Calculated properties

* 2H-CSi, applied [0001]–[112̄0] shear of +2.25%: PET-MAD-S 1.6 (machine-learned potential) mean κ_lat (T = 300 K) 464.8 W/mK, phonon thermal conductivity κ_ph in the plane normal to c at 300 K 486.0 W/mK, κ_L along the c axis at 300 K 422.6 W/mK, directionally averaged lattice thermal conductivity at 300 K without isotope scattering 509.9 W/mK; vs observed: unstrained CSi (4H, P63mc): thermal conductivity = 4.9 W/(cm K) (300 K), thermal conductivity = 345 W/(m K) (single crystal, along c, 300 K, semi-insulating); unstrained CSi (6H, P63mc): thermal conductivity = 4.9 W/(cm K) (in the basal plane, 298 K)
* AgAlSi (P4/nmm): PBEsol electronic density of states near the Fermi level (within about 0.2 eV) 0.281 states/eV per atom, isotropically averaged Drude plasma energy 5.532 eV, intraband plasma frequency ω_p (E ∥ ab) 6.113 eV, product of resistivity and electron mean free path, averaged over directions 14.58 10⁻¹⁶ Ω m², (ρλ)_ab 12.17 10⁻¹⁶ Ω m², (ρλ)_c 24.16 10⁻¹⁶ Ω m²
* copper thallium telluride CuTlTe₂ (I4̄2d, tetragonal): PBEsol lowest optical phonon frequency at Γ (imaginary shown as negative) 36.63 cm⁻¹
* zinc blende OZn, at 3 gigapascals: PBEsol ν (Hill average) 0.395, polycrystalline longitudinal elastic wave velocity v_l 5.968 km/s, S-wave velocity of the polycrystalline material 2.486 km/s, Debye temperature Θ_D from the average sound velocity 370.4 K; vs observed: OZn (P63mc) at ambient pressure: longitudinal speed of sound = 6350 m/s, transverse speed of sound = 2868 m/s (ceramic, conventionally sintered, extrapolated to zero porosity, ultrasonic velocity), Debye temperature = 416 K; OZn (wurtzite, P63mc) at ambient pressure: Poisson's ratio = 0.35 (Voigt average from measured single-crystal stiffnesses)
* B3 BeS, at 3 gigapascals: r2SCAN+D3(BJ) average volume per atom 13.9 Å³ per atom
* N₂OSi₂ (Cmc2₁, orthorhombic): GW (G0W0 from PBE) calculated band gap 7.08 eV
* C54 Si₂Ti: PBEsol Debye temperature Θ_D from the average sound velocity 735.0 K; vs observed: Debye temperature = 662 K (single crystal, calorimetric, T^3 term of the specific heat)
* chalcopyrite CuGaS₂: PBEsol average volume per atom 18.3 Å³ per atom; vs observed: volume = 18.75 Å³/atom (diffraction)